Computed values

At the DFT (PBEsol) level, chalcopyrite zinc tin arsenide shows a second-order elastic constant C44 of 42.14 GPa, a Poisson's ratio (Voigt–Reuss–Hill average) of 0.277, a polycrystalline longitudinal elastic wave velocity vl of 4.333 km s⁻¹, a shear sound speed (polycrystalline) of 2.405 km s⁻¹ and a θD from elastic constants of 272.5 K. As measured, ZnSnAs2 (I-42d) has a transverse speed of sound of 2.49 km/s and a Debye temperature of 271 K (from data near 4 K, thermal conductivity). At the DFT (LDA) level, TaMo [No. 221] shows a second-order elastic constant C44 of 75.40 GPa, a Poisson's ratio (Voigt–Reuss–Hill average) of 0.338, a polycrystalline longitudinal elastic wave velocity vl of 5.148 km s⁻¹, a shear sound speed (polycrystalline) of 2.550 km s⁻¹ and a θD from elastic constants of 338.6 K. At the DFT (LDA) level, RhCuAl [No. 216] shows a second-order elastic constant C44 of 6.87 GPa, a Poisson's ratio (Voigt–Reuss–Hill average) of 0.478, a polycrystalline longitudinal elastic wave velocity vl of 4.831 km s⁻¹, a shear sound speed (polycrystalline) of 0.995 km s⁻¹ and a θD from elastic constants of 139.1 K. According to DFT (PBEsol), L21 AuAgZn2 has a second-order elastic constant C44 of 64.45 GPa and a Poisson's ratio (Voigt–Reuss–Hill average) of 0.405. At the PET-OMAD-S (machine-learned potential) level, KSnAs [No. 186] shows a second-order elastic constant C44 of 16.08 GPa, a Poisson's ratio (Voigt–Reuss–Hill average) of 0.258, a polycrystalline longitudinal elastic wave velocity vl of 3.352 km s⁻¹, a shear sound speed (polycrystalline) of 1.914 km s⁻¹ and a θD from elastic constants of 202.1 K. According to DFT (PBEsol), gallium phosphide has a second-order elastic constant C44 of 67.96 GPa, a Poisson's ratio (Voigt–Reuss–Hill average) of 0.241, a Vickers hardness (empirical model) of 8.084 GPa, a polycrystalline longitudinal elastic wave velocity vl of 6.136 km s⁻¹, a shear sound speed (polycrystalline) of 3.585 km s⁻¹ and a θD from elastic constants of 435.6 K. When it is measured, the C44 is 70.33 GPa (single crystal, 300 K), the Poisson's ratio is 0.31 (single crystal), the Knoop hardness is 9 GPa, the longitudinal speed of sound is 6.32 km/s (298 K), the transverse speed of sound is 3.75 km/s and the Debye temperature is 446 K (sphalerite). According to DFT (PBEsol), NbAs [I41md] (at 10 GPa) has a second-order elastic constant C44 of 100.0 GPa, a Poisson's ratio (Voigt–Reuss–Hill average) of 0.293, a polycrystalline longitudinal elastic wave velocity vl of 6.496 km s⁻¹, a shear sound speed (polycrystalline) of 3.514 km s⁻¹ and a θD from elastic constants of 460.4 K. In experiments on NbAs (Weyl semimetal phase, I41md) at ambient pressure, the Debye temperature is 450 K (single crystal, calorimetric, thermal relaxation calorimetry). At the Stillinger-Weber (force field) level, ordered Cd0.5Zn0.5S0.5Se0.5 [No. 156] shows a second-order elastic constant C44 of 33.80 GPa, a Poisson's ratio (Voigt–Reuss–Hill average) of 0.282, a polycrystalline longitudinal elastic wave velocity vl of 4.771 km s⁻¹, a shear sound speed (polycrystalline) of 2.628 km s⁻¹ and a θD from elastic constants of 304.0 K.